{"compound": "tetragonal magnesium titanium trioxide (MgTiO₃)", "space_group": "I4/mcm", "method": "LDA", "remark": "doubtful: it includes the strain energy of another functional's geometry", "heat of formation [eV/atom]": -3.04, "measured": "MgTiO3 (R-3): formation enthalpy = -1570 kJ/mol, or -3.26 eV/atom (298 K, Kubaschewski's thermochemical tables)"}
{"compound": "titanium(IV) oxide-II", "system": "(010) in-plane biaxial strain of +1.2%", "method": "PBEsol", "cell volume per atom [Å³/atom]": 10.3, "measured": "unstrained TiO2 (P42/mnm): volume = 10.41 Å³/atom (diffraction)"}
{"compound": "hexagonal In₂P₂Sr", "space_group": "P6₃/mmc", "method": "PBEsol", "calculated Eg [eV]": 0.29}
{"compound": "Hf3TiO8", "space_group": "I-42m", "system": "+2.4% uniaxial strain along [110]", "method": "r2SCAN", "average strain perpendicular to the loading direction [%]": -1.156}
{"compound": "rhombohedral BrKO₃", "space_group": "R3m", "system": "[11̄00] axis strained uniaxially by +2.4%", "method": "GW (G0W0@PBEsol)", "calculated smallest valence-to-conduction band gap at the same k-point [eV]": 6.640}
{"compound": "zinc-blende tin monocarbide", "method": "PBEsol", "bulk modulus B0 [GPa]": 134}
{"compound": "monoclinic AlAs₂Cl₂Nb", "space_group": "P2/m", "method": "r2SCAN+D3(BJ)", "lattice constant a [Å]": 6.220, "b-axis length [Å]": 3.018, "c-axis lattice parameter [Å]": 6.677, "crystallographic density Dx [g/cm³]": 4.544, "mean nearest-neighbor separation [Å]": 2.527, "lattice parameter β (conventional cell) [degrees]": 96.82}
{"compound": "CaTa2V2O11", "space_group": "R-3m", "method": "r2SCAN", "maximum spin magnetic moment on a single atom [Bohr magnetons]": 0.000}
{"compound": "Ca2HfRuO6", "space_group": "C2/m", "system": "on the lattice of Sr2HfRuO6", "method": "LAK", "magnetic moment per atom [μB/atom]": 0.20}
{"compound": "rhombohedral AlRu₈Ti₃", "space_group": "R3m", "method": "PBEsol", "cell volume per atom [Å³/atom]": 14.8}
{"compound": "orthorhombic ordered Ga₀.₇₅Al₀.₂₅As", "space_group": "Pmm2", "method": "WC", "calculated Eg [eV]": 0.70, "measured": "Ga0.75Al0.25As (alloy, F-43m): band gap = 1.81 eV (film, 300 K, direct, reflectivity)"}
{"compound": "rhombohedral MnO₆Pd₃Rb₂", "space_group": "R3̄m", "method": "PBE+U", "cell volume per atom [Å³/atom]": 17.5}
{"compound": "orthorhombic Cu₃SSe₂", "space_group": "Cmcm", "method": "MACE-MPA-0 (machine-learned potential)", "cell volume per atom [Å³/atom]": 19.1}
{"compound": "SnSi4", "space_group": "R-3m", "method": "RPBE", "cell volume per atom [Å³/atom]": 24.0}
{"compound": "rock-salt silver monochloride", "system": "starting from the halite prototype", "method": "SevenNet-l3i5 (machine-learned potential)", "heat of formation [eV/atom]": -0.46, "measured": "formation enthalpy = -30.36 kcal/mol (298.15 K)"}
{"compound": "orthorhombic O₃PtZn", "space_group": "Cmcm", "system": "at 4 gigapascals", "method": "r2SCAN", "cell volume per atom [Å³/atom]": 10.1}
{"compound": "CaIn2Si2", "space_group": "P4mm", "method": "PBEsol", "cell volume per atom [Å³/atom]": 27.1}
{"compound": "tetragonal hafnium(IV) silicate (HfSiO₄)", "space_group": "I4₁/amd", "system": "[100] axis strained uniaxially by +2.4%", "method": "HSE06@PBE", "calculated Eg [eV]": 7.19, "measured": "unstrained HfSiO4 (amorphous): band gap = 6.0 eV"}
{"compound": "Ti2GeO6", "space_group": "C2", "method": "PBE", "elastic Debye temperature θD [K]": 293.3}
{"compound": "rhombohedral Al₃Co₂Ni₂", "space_group": "R3̄m", "system": "(0001) in-plane biaxial strain of +2.4%", "method": "PW91", "magnetic moment per atom [μB/atom]": 0.32}
{"compound": "MnPtNi2", "space_group": "Cmmm", "method": "PBEsol", "remark": "not the ground state", "cell volume per atom [Å³/atom]": 12.3}
{"compound": "tetragonal ordered Ba₀.₅Ca₀.₅TiO₃", "space_group": "P4/mmm", "method": "PBEsol", "cell volume per atom [Å³/atom]": 12.0}
{"compound": "orthorhombic GeMoSi₃V", "space_group": "Amm2", "system": "at 3 gigapascals", "method": "r2SCAN", "maximum distance from Mo to its first-shell neighbors [Å]": 2.690, "volume change [%]": -1.519}
{"compound": "SrAl2Si2", "space_group": "P-3m1", "system": "at 1.5 GPa", "method": "r2SCAN", "lattice constant a [Å]": 4.161, "c-axis lattice parameter [Å]": 7.373, "crystallographic density Dx [g/cm³]": 2.971, "mean nearest-neighbor separation [Å]": 2.639, "min. Si–1NN distance [Å]": 2.511, "maximum distance from Si to its first-shell neighbors [Å]": 2.563, "measured": "SrAl2Si2 (trigonal CaAl2Si2-type, P-3m1) at ambient pressure: a = 4.19, c = 7.429 Å (powder XRD)"}
{"compound": "monoclinic ordered HfSSe₀.₅Te₀.₅", "space_group": "Pm", "method": "PBE+D3(BJ)", "DOS within ~0.4 eV of EF [states/eV per atom]": 0.328}
{"compound": "hexagonal Al₂B₃InN₆", "space_group": "P6̄m2", "method": "r2SCAN+D3(BJ)", "crystallographic density Dx [g/cm³]": 2.976, "mean nearest-neighbor separation [Å]": 1.731, "lattice constant a [Å]": 2.998, "c-axis lattice parameter [Å]": 20.45, "mean distance d_avg of the 3 nearest atoms from the In site [Å]": 1.731}
{"compound": "monoclinic LuO₇ScSi₂", "space_group": "C2", "system": "(010) in-plane biaxial strain of +0.8%", "method": "PBE", "cell volume per atom [Å³/atom]": 12.4}
{"compound": "tetragonal Ba₂O₉SrTi₃", "space_group": "P4/mmm", "system": "[001] axis strained uniaxially by +1%", "method": "PBE", "cell volume per atom [Å³/atom]": 12.8}
{"compound": "monoclinic Se₄SnV", "space_group": "P2/m", "method": "r2SCAN+rVV10", "magnetic moment per atom [μB/atom]": 0.18}
{"compound": "tetragonal Al₇CuRu₈", "space_group": "I4/mmm", "system": "(001) in-plane biaxial strain of +1.5%", "method": "PBEsol", "cell volume per atom [Å³/atom]": 13.3}
{"compound": "orthorhombic CrN₄VW₂", "space_group": "Pmm2", "method": "PW91", "DOS within ~0.4 eV of EF [states/eV per atom]": 0.551}
{"compound": "tetragonal AsCoLi", "space_group": "P4/nmm", "method": "MS2", "DOS within ~0.2 eV of EF [states/eV per atom]": 0.499}